## brucite-type H2CdO2, P at the O position, -1.6% biaxial strain in the (0001) plane (indexed on the ordered cell), 1 in 12
PBE+D3(BJ) results
length of lattice vector a: 3.496 angstrom
unit-cell parameter c: 4.944 angstrom
mean distance between the dopant and the closest atom: 1.415 angstrom
lattice volume change on a per-atom basis: 6.424 %

## tetragonal Bi2Se (I41/amd), Te at the Se position, 1 out of 8
PBEsol results
length of lattice vector a: 8.171 angstrom
unit-cell parameter c: 5.684 angstrom
average distance from the dopant site to its 4 nearest neighbors: 3.099 angstrom
lattice volume change on a per-atom basis: 1.131 %

## rhombohedral YAlO3 (R-3c), Ba at the Y position, 25% Ba doping
PBE results
length of lattice vector a: 5.369 angstrom
unit-cell parameter c: 13.04 angstrom
average distance from the dopant site to its 3 nearest neighbors: 2.572 angstrom
lattice volume change on a per-atom basis: 4.727 %

## rhombohedral CdZnSn2O6 (R3), In at the Sn position (site 1 of 2), 1 out of 8
PBEsol results
length of lattice vector a: 5.427 angstrom
unit-cell parameter c: 14.38 angstrom
average distance from the dopant site to its 6 nearest neighbors: 2.182 angstrom
lattice volume change on a per-atom basis: 0.211 %

## monoclinic B3Al2As5 (C2)
PBE results
length of lattice vector a: 11.40 angstrom
b: 5.210 angstrom
unit-cell parameter c: 8.101 angstrom
β angle of the conventional unit cell: 133.7 deg

## rhombohedral ordered AlAs0.2Sb0.8 (R3m), Si at the Sb position (site 4 of 4), 1 out of 16
PBEsol results
length of lattice vector a: 4.268 angstrom
unit-cell parameter c: 52.60 angstrom
average distance from the dopant site to its 4 nearest neighbors: 2.445 angstrom
lattice volume change on a per-atom basis: -1.323 %

## monoclinic HfZrTi2N4 (P2/m), Pb at the Hf position, 1 out of 4
PBE results
length of lattice vector a: 5.448 angstrom
b: 3.177 angstrom
unit-cell parameter c: 5.461 angstrom
average distance from the dopant site to its 6 nearest neighbors: 2.441 angstrom
lattice volume change on a per-atom basis: 3.112 %

## rhombohedral NaInS2 (R-3m)
PBEsol results
length of lattice vector a: 3.800 angstrom
unit-cell parameter c: 19.89 angstrom
D_calc: 4.044 g/cc
mean nearest-neighbour (NN) spacing: 2.694 angstrom
average nearest-neighbor distance around In (CN = 6): 2.634 angstrom
experiment: a = 3.803, c = 19.89 Å (α-NaFeO2 type, X-ray diffraction)

## cubic Rb2KScH6 (Fm-3m)
PBE results
length of lattice vector a: 9.184 angstrom
D_calc: 2.239 g/cc
mean nearest-neighbour (NN) spacing: 2.309 angstrom
average nearest-neighbor distance around Rb (CN = 12): 3.261 angstrom

## orthorhombic W2MoSi6 (Fmmm)
PBEsol results
length of lattice vector a: 4.527 angstrom
b: 7.820 angstrom
unit-cell parameter c: 13.58 angstrom

## orthorhombic Bi2O2BrCl (Imma)
PBE+D3(BJ) results
length of lattice vector a: 5.540 angstrom
b: 5.547 angstrom
unit-cell parameter c: 15.52 angstrom

## orthorhombic ordered Sn0.75Ge0.25O2 (Immm), F at the O position (site 3 of 3), 1 out of 16
PBEsol results
length of lattice vector a: 6.314 angstrom
b: 6.755 angstrom
unit-cell parameter c: 6.651 angstrom
average distance from the dopant site to its 3 nearest neighbors: 2.189 angstrom
lattice volume change on a per-atom basis: 3.169 %

## ordered GaSe0.625S0.375, isolated sheet
r2SCAN results
length of lattice vector a: 3.701 angstrom
b: 12.81 angstrom
mean nearest-neighbour (NN) spacing: 2.390 angstrom
vertical distance between the top and bottom atoms: 4.838 angstrom
average nearest-neighbor distance around S (CN = 3): 2.350 angstrom

## tetragonal CuBiOTe (P4/nmm)
PBEsol results
length of lattice vector a: 4.000 angstrom
unit-cell parameter c: 9.518 angstrom
D_calc: 9.074 g/cc
mean nearest-neighbour (NN) spacing: 2.486 angstrom
shortest nearest-neighbor distance: 2.345 angstrom
experiment: a = 4.041, c = 9.524 Å

## hexagonal WSeTe (P-6m2), Ta at the W position (next to 6 Te), 12.5% Ta doping
rev-vdW-DF2 results
length of lattice vector a: 3.427 angstrom
unit-cell parameter c: 13.67 angstrom
average distance from the dopant site to its 6 nearest neighbors: 2.777 angstrom
lattice volume change on a per-atom basis: 1.096 %

## monoclinic Sn4GeSeTe4 (Cm)
PBEsol results
length of lattice vector a: 7.513 angstrom
b: 4.338 angstrom
unit-cell parameter c: 18.04 angstrom